Computed values

Neutral hydrogen in an interstitial position in ordered Hf0.5Zr0.5N [P-1] (32-atom supercell, elemental reference states) was studied in r2SCAN (remark: doubtful: it includes the strain energy of another functional's geometry), where its E_f equals 1.25 eV.
In the lab, SnO2 (P42/mnm) shows an electron affinity of 4.8 eV. The (110) surface of anatase-type SnO2 [I41/amd] (7.1 Å film) was studied in PBE, where its EA equals 4.91 eV.
Within PBE, ordered Ge0.25Si0.75(100) [C2] (10.1 Å thick hydrogen-passivated film) is found to have a slab thickness between the outermost non-H nuclei of 8.020 Å and a smallest separation between two non-hydrogen atoms of 2.315 Å.
Within r²SCAN+D3(BJ)-ATM, a hydrogen-on-oxygen substitution in alpha-stannous oxide [P4/nmm] (12.5% H doping, -0.75% biaxial strain in the (001) plane) is found to have a N(E) within ~0.4 eV of E_F of 0.171 states/eV per atom.
A neutral Sr vacancy (12-fold site) in Ruddlesden–Popper Sr3Ti2O7 [I4/mmm] (24-atom cell, from the pure elements) was studied in PBE, where its E_f equals 8.59 eV.
A two-dimensional crystal of 1T-hafnium disulphide [P-3m1] (1-layer) was studied in rVV10, where its formation energy equals -1.61 eV atom⁻¹.
In the lab, SiC (R3m) shows a volume of 10.36 Å³/atom (diffraction). Within PBEsol, 4H-carborundum [P63mc] is found to have a volume of 10.4 A^3/atom.
Within PBEsol, a zinc-on-gallium substitution in GaAlPAs [Pmm2] (1 out of 8) is found to have a calculated widest gap in the density of states around E_F of 1.059 eV and a calculated energy gap between occupied and unoccupied states of 0.000 eV.
Within PBE+D3(BJ), NbMoS2Se2 [P-6m2] (remark: doubtful) is found to have a N(E) within ~0.4 eV of E_F of 0.430 states/eV per atom.
Within PBEsol, the neutral rubidium vacancy in CsRbO [I-4m2] ((001)-oriented, in-plane biaxial strain of -0.5%, supercell size 24 atoms) is found to have a mean radial shift ⟨Δr⟩ of the defect's first neighbours (negative if inward) of 0.150 Å and a maximum host-atom displacement Δr_max of 0.278 Å.
Within r²SCAN+rVV10, a bromine-on-sulfur substitution (site 3 of 3) in Hf3Zr2S3Se7 [P3m1] (1 out of 9) (remark: doubtful: it includes the strain energy of another functional's geometry) is found to have a substitution energy E_sub of 0.46 eV.
When bulk InGaO3 (β-Ga2O3 type, C2/m) is measured, the band gap is 3.3 eV (approximate). Within HSE06@PBE, InGaO3 II(10-10) (slab thickness = 11.4 Å) is found to have a calculated lowest direct bandgap of 2.859 eV.
Within PET-OMat-S (machine-learned potential), Mo8MnCoPt2Ni4 [I4/mmm] is found to have a formation energy of -0.07 eV atom⁻¹.
Within PBE+D3(BJ), a two-dimensional crystal of MgH4ZnO4 [P2/m] (1-layer) is found to have a thickness d from the bottommost to the topmost atom of 4.023 Å, an a-axis length of 3.180 Å and a cell parameter along the b axis of 5.503 Å.
Within PBE, ordered NbAs0.5P0.5(010) [Pc] (slab thickness = 4.8 Å) (remark: doubtful: it includes the strain energy of another functional's geometry) is found to have a surface energy of 1.63 J/m².
A silicon-on-antimony substitution in hexagonal GST-225 (1 out of 8) was studied in optB88-vdW (remark: doubtful: it includes the strain energy of another functional's geometry), where its substitution energy E_sub equals 0.70 eV.
Within r2SCAN, ordered Ta0.5Nb0.5N [Pc] is found to have a volumetric mass density of 11.56 g/cm³, a mean nearest-neighbour (NN) spacing of 2.214 Å, an a-axis length of 4.108 Å, a cell parameter along the b axis of 4.109 Å, a c-axis lattice parameter of 5.534 Å and a β (conventional cell) of 111.8 degrees.
The neutral germanium vacancy (6-fold site) in ordered Sn1.5Ge1.5N4 [R-3m] (28-atom simulation cell) was studied in PBEsol, where its mean radial shift ⟨Δr⟩ of the defect's first neighbours (negative if inward) equals 0.117 Å and its maximum host-atom displacement Δr_max equals 0.119 Å.
Within PBE, ordered W0.5Mo0.5N(11-20) [P3m1] (slab thickness = 8.7 Å) (remark: doubtful: it includes the strain energy of another functional's geometry) is found to have a surface energy of 1.19 J/m².
Within PBEsol+D3(BJ), a sulfur-on-nitrogen substitution (next to 2 Al and 2 Ga) in GaAl2N3 [Cmc21] (1 out of 18) (remark: doubtful: it includes the strain energy of another functional's geometry) is found to have a substitution energy E_sub of 3.28 eV.
Within PBEsol, phenacite-type germanium(IV) nitride(0001) (slab thickness = 7.7 Å) is found to have a mean nearest-neighbour (NN) spacing of 1.796 Å, a slab thickness d between the centres of the outermost atoms of 6.845 Å and a shortest interatomic contact of 1.725 Å.
Within LDA, BiInAsSb(11-20) [R3m] (slab thickness = 6.2 Å) is found to have a work function φ of 4.33 eV.
A two-dimensional crystal of GeAsSe [Pnna] (N = 3 layers) was studied in PBEsol+D3(BJ), where its average electron effective mass equals 0.48 m₀.
Ga2BAs3 [P3m1] was studied in r2SCAN, where its a-axis length equals 3.811 Å, its c-axis lattice parameter equals 9.415 Å, its volumetric mass density equals 5.259 g/cm³, its mean nearest-neighbour (NN) spacing equals 2.263 Å and its shortest interatomic contact equals 2.069 Å.